Computed values

PBEsol run on cubic Pt₃Gd (Pm3̄m) finished: cell parameter a = 4.080 Å, theoretical density = 18.15 g cm⁻³, mean nearest-neighbour distance = 2.885 Å [expt.: a = 4.091 Å (diffraction)]
r2SCAN run on B-tantalum(V) oxide finished: shortest O–neighbor distance in the first coordination shell = 1.843 Å, longest O bond length in the first coordination shell = 2.154 Å